{"formula": "SnSb2Te4", "case": "2D slab", "xc": "DFT-LDA", "lowest optical phonon frequency at Γ (imaginary shown as negative) [1/cm]": 34.18}
{"formula": "monoclinic Sn3HfO8", "sg": "P2/m", "xc": "PBEsol+U", "calculated min. direct gap [eV]": 1.057}
{"formula": "rhombohedral HgGeSb2", "sg": "R3m", "case": "ε_[0001] = +1.6%, uniaxial", "xc": "PBEsol+D3(BJ)", "electronic density of states near the Fermi level (within about 0.2 eV) [states/eV per atom]": 0.334}
{"formula": "hexagonal InSb", "sg": "P63/mmc", "measured": "InSb (F-43m): formation enthalpy -30.5 kJ/mol", "xc": "GGA-PBEsol", "formation energy from the elements [eV/atom]": 0.03}